BaV2O6·H2O (#19)
functional: r²SCAN, Reuss's bound, as under hydrostatic pressure
incompressibility: 31 GPa

GdAl2 (#227)
functional: r2SCAN
incompressibility: 82 GPa
lab value: bulk modulus 80 GPa

half-Heusler TiPtSn
functional: MS2
ΔEf: -0.83 eV/atom

cubic La2O3 (Ia-3)
functional: RPBE
unit-cell parameter a: 11.500 Å
lab value: a = 11.38 Å (bixbyite type)